Computed values

We ran DFT (PBEsol) on grattarolaite (Fe3PO7) (space group R3m) (-2.25% biaxial strain in the (0001) plane, other dimensions held) (remark: not the ground state; without LO-TO splitting) and found that its highest phonon wavenumber at q = 0 (without LO–TO splitting) is 1049 cm-1.
When FeCu4 (space group R-3m) is calculated with DFT (PBE), the average volume per atom is 11.9 Å3/atom.
When Y3Sc2InN6 (space group P3m1) is calculated with r2SCAN meta-GGA, the average volume per atom is 13.2 Å3/atom.
We ran PET-OMat-S (machine-learned potential) on AlGaIn2S6 (space group No. 146) (ordered, space group R3, 75% unlike pairs) and found that its average volume per atom is 20.5 Å3/atom.
We ran DFT-LDA on TaTiC2 (space group No. 166) (+3.6% [11-20]/[0001] shear strain) and found that its calculated E_g is 0.00 eV.
When face-centered cubic cobalt (ε_biax = +2.4% in the (001) plane) is calculated with r2SCAN meta-GGA, the net spin moment is 1.85 μ_B/atom. Experimentally, unstrained Co (fcc, Fm-3m) has a saturation moment per atom of 1.7 μB (approximate value).
When SnVO4 (space group No. 30) is calculated with DFT (PBE), the ΔH_f is -1.94 eV atom⁻¹.
When titanium aluminide (space group No. 129) ([100] axis strained by -1.5%, remaining dimensions unchanged) is calculated with r2SCAN meta-GGA, the calculated E_g is 0.00 eV. In the lab, unstrained TiAl (phase not stated) shows a band gap of 0 eV (metallic, no gap).
We ran PET-OMAD-S (machine-learned potential) on NbTi2ZrSi8 (space group No. 6) (+2% axial strain in the [100] direction) and found that its strain energy E_s is 3.036 meV per atom and its σ (uniaxial, tension positive) is 3.329 GPa.
We ran r2SCAN meta-GGA on TaMnNaO4 (space group No. 91) and found that its net spin moment is 0.00 μ_B/atom.
We ran PBE+D3(BJ) on NbW3S7Se (space group No. 156) (+2% (0001) biaxial strain, out-of-plane dimension fixed) (remark: doubtful) and found that its density of states within about 0.4 eV of the Fermi energy is 0.193 states/eV per atom.
We ran SevenNet-l3i5 (machine-learned potential) on a 2D sheet of MoWS4 (in-plane strain: +3%, biaxial) and found that its strain energy E_s is 25.68 meV per atom and its mean in-plane 2D stress (positive = tensile) is 4.409 N/m.
When AuCu3-type In3Sc (space group No. 221) is calculated with MACE-MPA-0 (machine-learned potential), the Hill-averaged shear modulus G_H is 25.28 GPa, the Young's modulus (Voigt–Reuss–Hill average) is 66.02 GPa, the single-crystal elastic constant C11 is 83.87 GPa, the single-crystal elastic constant C12 is 43.05 GPa, the single-crystal elastic constant C44 is 29.17 GPa and the ν_H is 0.306.
When Ga4SnSe7 (space group No. 7) (+0.5% axial strain in the [001] direction) is calculated with r2SCAN meta-GGA (remark: doubtful), the hole effective mass (harmonic mean over directions) is 1.656 m_0.
We ran DFT (PBEsol) on SnSiGe8C2 (space group Cm) and found that its density of states within about 0.4 eV of the Fermi energy is 0.104 states/eV per atom.
When HgK (space group No. 2) is calculated with MACE-MPA-0 (machine-learned potential), the average volume per atom is 39.8 Å3/atom. Measurements on it find a volume of 36.73 Å³/atom (diffraction).